DFT results

Sn2AuI7 (P-1) was studied in r2SCAN meta-GGA (remark: doubtful), where its hole mass (harmonic mean over directions) equals 0.683 m_e.
Within PET-OMat-S (machine-learned potential), orthorhombic La3Zn2Ge (Cmmm) is found to have a lowest optical phonon at the zone centre (negative if imaginary) of 32.59 cm⁻¹.
monoclinic Mg4SSeTe2 (Cm) was studied in GGA-PBEsol, where its shear modulus (Hill average) equals 13.71 GPa, its Young's modulus (Hill average) equals 37.11 GPa, its Poisson's ratio (Hill average) equals 0.353, its longitudinal speed of sound in a polycrystal equals 4.236 km/s and its transverse speed of sound in a polycrystal equals 2.017 km/s.
tetragonal AgSn4 (I4/mmm) was studied in r2SCAN meta-GGA, where its density equals 7.667 g/cm³, its mean distance to the nearest neighbour equals 3.122 Å, its lattice constant a equals 3.248 Å, its lattice constant c equals 23.92 Å and its mean distance from the Sn site to its 12 nearest neighbours equals 3.347 Å.
orthorhombic Al3PSb2 (Imm2) (biaxial ε∥ = +3%, (001) plane) was studied in GGA-PBEsol (remark: without LO-TO splitting), where its highest zone-center phonon equals 397 cm-1.
trigonal ordered Hf0.5Zr0.5N (P-3m1) was studied in GGA-PBEsol, where its lowest optical phonon at the zone centre (negative if imaginary) equals 101.8 cm⁻¹, its resistivity from phonons at 300 K (in the basal plane) equals 26.90 μΩ cm, its resistivity from phonons at 300 K (along c) equals 7.288 μΩ cm, its electron-phonon coupling constant λ equals 0.351 and its electrons' mean free path at 300 K equals 9.756 nm.
tetragonal FeCoSi4 (I422) was studied in GGA-PBEsol, where its elastic Debye temperature equals 678.5 K.
orthorhombic Ba6SrCa2Zn3 (Cmm2) (biaxial ε∥ = -1.5%, (001) plane) was studied in PET-MAD-S 1.6 (machine-learned potential), where its volume equals 42 Å³/atom.
Within rVV10, HfZrZnIn (I4/mmm) (at 10 GPa) is found to have a density of states within about 0.2 eV of the Fermi level of 0.774 states/eV per atom.
Within HSE06 hybrid DFT, tetragonal BeZnSe2 (I-42d) is found to have a theoretical smallest direct gap of 3.642 eV.
rhombohedral Na2PdO2 (R-3m) was studied in SevenNet-0 (machine-learned potential) (remark: doubtful: it relaxed to a cell whose proportions differ from the given one's by over 8%), where its lowest optical phonon at the zone centre (negative if imaginary) equals -175.4 cm⁻¹.
Within GGA-PBEsol, Zn3AsCl3 (Pm) is found to have a hole mass (harmonic mean over directions) of 0.291 m_e, a shear modulus (Hill average) of 12.46 GPa, a Young's modulus (Hill average) of 32.40 GPa, a Poisson's ratio (Hill average) of 0.300, a longitudinal speed of sound in a polycrystal of 3.494 km/s and a transverse speed of sound in a polycrystal of 1.866 km/s.
Within GGA-PBEsol, trigonal KGeP (P3m1) (remark: doubtful) is found to have a static dielectric constant of 13.
hexagonal Nb4B2SnP (P-6m2) was studied in WC, where its formation energy equals -0.7 eV/atom.
Al2NP (P3m1) was studied in vdW-DF2, where its lowest optical phonon at the zone centre (negative if imaginary) equals 95.16 cm⁻¹.
Within DFT-LDA, tetragonal CaPt2BP (I4mm) is found to have a volume of 14 Å³/atom.
trigonal Mo2Ru3Ni (P3m1) was studied in HSE06 hybrid DFT, where its elastic constant C33 equals 535.9 GPa, its elastic constant C44 equals 118.4 GPa, its Poisson's ratio (Hill average) equals 0.325, its longitudinal speed of sound in a polycrystal equals 6.351 km/s, its transverse speed of sound in a polycrystal equals 3.232 km/s and its elastic Debye temperature equals 452.3 K.
Within r²SCAN+SOC, tetragonal MgPtGa3 (I4mm) is found to have a volume of 18 Å³/atom.
B1 cadmium sulphide (under uniaxial strain of +1% in the [110] direction) was studied in GGA-PBEsol, where its energy relative to the unstrained cell equals 0.566 meV/atom and its uniaxial stress, positive in tension equals 0.933 GPa.
Within r2SCAN meta-GGA, orthorhombic Ti4N (Cmmm) is found to have a volume of 15 Å³/atom.
Within DFT-LDA, tetragonal Y3Au2Ag (P4/mmm) is found to have a formation energy of -0.7 eV/atom.
Within SevenNet-l3i5 (machine-learned potential), trigonal NaScCdCl6 (P3) (remark: doubtful: the cell is unstable against strain in DFT) is found to have an elastic constant C11 of 17.60 GPa, an elastic constant C12 of 24.22 GPa, an elastic constant C13 of 16.80 GPa, an elastic constant C33 of 92.24 GPa and an elastic constant C44 of 10.68 GPa.
Within r2SCAN meta-GGA, tetragonal Ta2Nb2Fe (I4/mmm) is found to have a theoretical band gap of 0.0 eV.
Within SevenNet-0 (machine-learned potential), monoclinic SnTaNbS4O2 (Cm) is found to have a bulk modulus of 54 GPa.
InGa3N4 (P-4m2) (+2.25% uniaxial strain along [100], other dimensions held) was studied in GGA-PBEsol, where its theoretical band gap equals 0.7 eV. In experiments on InGa3N4 (alloy, P63mc), the band gap is 2.55 eV (film, 105 nm, 295 K, optical transmission).
Within PET-OMAD-S (machine-learned potential), Pd2AuAl (P4/mmm) (remark: without LO-TO splitting) is found to have a highest zone-center phonon of 318 cm-1.
rock-salt NbC (Fm-3m) (+1.5% uniaxial strain along [111]) was studied in BEEF-vdW (remark: without LO-TO splitting), where its highest zone-center phonon equals 505 cm-1. Experimentally, unstrained NbC (Fm-3m) has a zone-centre TO phonon of 17 THz (zone-centre optical mode, TO and LO not distinguished).
cubic CuZn3Te4 (P-43m) was studied in PET-OMat-S (machine-learned potential), where its elastic Debye temperature equals 177.0 K.
Within GGA-PBEsol, monoclinic ScPdAu4 (C2/m) is found to have a resistivity at 300 K of 15 μΩ cm.
orthorhombic palladium diselenide (Pbca) (under uniaxial strain of +2% in the [100] direction, other dimensions fixed) was studied in GGA-PBEsol, where its theoretical band gap equals 0.0 eV. As measured, unstrained PdSe2 (Pbca) has a band gap of 0.4 eV (powder, resistivity).
Within GFN1-xTB (tight binding), wurtzite AlAs (P63mc) (at 4 GPa) is found to have a volume of 21 Å³/atom. In experiments on AlAs (F-43m) at ambient pressure, the volume is 22.67 Å³/atom (diffraction).
orthorhombic Ge5Si (Imm2) was studied in GGA-PBEsol (remark: without LO-TO splitting), where its highest zone-center phonon equals 385 cm-1.